Calculated properties

Q: What does r²SCAN+rVV10 give for HgGeTe (Pnma)?
A: The cell volume per atom is 30.2 Å³ per atom.

Task: estimate the r2SCAN meta-GGA result for ScMg₂Zn (I4/mmm, No. 139).
Answer: cell volume per atom 20.1 Å³ per atom

Q: What does r2SCAN meta-GGA give for Zr3V4Fe2 (P-1)?
A: The cell volume per atom is 16.0 Å³ per atom.

Q: What does r2SCAN meta-GGA give for AgGa₂Te₃I (Cm, No. 8)?
A: The cell volume per atom is 33.5 Å³ per atom.

Q: What does r²SCAN+U+rVV10 give for V₆O₅F₁₉ (Cm, No. 8)?
A: The cell volume per atom is 11.9 Å³ per atom.

Q: What does r2SCAN meta-GGA give for Mg₁₄AlSn (P-6m2, No. 187)?
A: The cell volume per atom is 22.1 Å³ per atom.

Task: estimate the r2SCAN meta-GGA result for SnMo₆Se₈ (R-3, No. 148).
Answer: cell volume per atom 21.3 Å³ per atom

In the lab, YH2 (Fm-3m) shows a volume of 11.71 Å³/atom (diffraction).
Task: estimate the r2SCAN meta-GGA result for δ-yttrium(II) hydride.
Answer: cell volume per atom 11.7 Å³ per atom

Task: estimate the r2SCAN meta-GGA result for Co₃Si (P6₃/mmc, No. 194) (NM calculation).
Answer: cell volume per atom 10.1 Å³ per atom

Experiment gives Pd3Pb2Te2 (Pmmn) a volume of 23.04 Å³/atom (diffraction).
Q: What does r²SCAN+rVV10 give for Pd3Pb2Te2 (Pmmn)?
A: The cell volume per atom is 23.7 Å³ per atom.

In experiments on Sr4Fe6O13 (Iba2), the volume is 12.73 Å³/atom (diffraction).
Q: What does r²SCAN+U give for Sr4Fe6O13 (Iba2)?
A: The cell volume per atom is 12.7 Å³ per atom.

Task: estimate the r²SCAN+U result for Cu₂VO₅ (P2₁/c, No. 14).
Answer: cell volume per atom 13.1 Å³ per atom